According to r²SCAN+rVV10, TlGaSSe [C2/m] (+3% uniaxial strain along [100]) has a longest Se bond length in the first coordination shell of 2.816 Å and an average strain perpendicular to the loading direction of -2.016 %.

At the PET-OMAD-S (machine-learned potential) level, CoGaGe [F-43m] (remark: without LO-TO splitting) shows a highest optical phonon frequency at Γ of 223 cm-1.

According to HSE06+BSE, cubic perovskite strontium metasilicate (at 15 GPa) has an index of refraction n at a wavelength of 589 nm accounting for electron-hole attraction of 1.981. Experiment gives SrSiO3 (monoclinic) at ambient pressure a refractive index of 1.637 (at 589 nm, larger of two listed indices).

According to AM05, half-Heusler LiAlSn has a formation energy of -0.14 eV atom⁻¹.

At the DFT-r2SCAN level, trigonal NiAuBi₂ [P-3m1, #164] shows a mean atomic volume of 22.5 A^3/atom.

According to PET-OMat-S (machine-learned potential), tetragonal RhAu₂Zn₄ [I4/mmm, #139] has a lowest optical-branch frequency at the BZ center (negative for an imaginary mode) of 45.84 cm-1.

At the DFT-PBEsol level, tetragonal CsSrH₂F [P4/mmm, #123] ((001) in-plane biaxial strain of +1%) shows a mean atomic volume of 22.2 A^3/atom.

At the mBEEF level, monoclinic AgBiO₂ [C2/m, #12] shows a formation energy of -0.87 eV atom⁻¹.

According to DFT-PBEsol, hexagonal BaAgP [P6₃/mmc, #194] has a mean atomic volume of 25.0 A^3/atom. Experiment gives BaAgP (P63/mmc) a volume of 25.76 Å³/atom (diffraction).

According to HISS, Hf2ZnAl3 [R-3m] has a mean atomic volume of 16.9 A^3/atom.

At the Stillinger-Weber (force field) level, cubic Hg₄Te₃Se [P-43m, #215] shows an isotropic aggregate VS of 1.368 km s⁻¹ and a Debye characteristic temperature from elastic data of 143.8 K.

According to SG4, tetragonal GaAl₄N₂P₃ [I-4m2, #119] ((001) in-plane biaxial strain of -0.8%) has a mean atomic volume of 15.5 A^3/atom.

At the DD-RSH-CAM level, monoclinic Zn₂HfO₄ [C2/m, #12] shows a calculated bandgap of 5.99 eV.

At the DFT-PBEsol level, tetragonal TaNi₃Al₂ [P4/mmm, #123] (lattice parameters set to TaIr₃Al₂ values) shows a ρph(300 K) in the ab plane of 24.52 micro-ohm cm, a ρc (phonon-limited, 300 K) of 31.37 micro-ohm cm, an electron-phonon interaction constant lambda of 0.888 and a conduction-electron mean free path at 300 K of 3.943 nm.

According to DFT-PBEsol, tetragonal BaAlIn₃ [I4mm, #107] (lattice parameters set to BaMgIn₃ values) (remark: doubtful) has a Drude plasma frequency for light polarized along c of 2.955 eV.

At the DFT-r2SCAN level, cubic CrMnCoSi [F-43m, #216] (remark: doubtful: the run may have ended in a false, metastable or unconverged electronic or spin state) shows a lowest optical-branch frequency at the BZ center (negative for an imaginary mode) of 183.8 cm-1.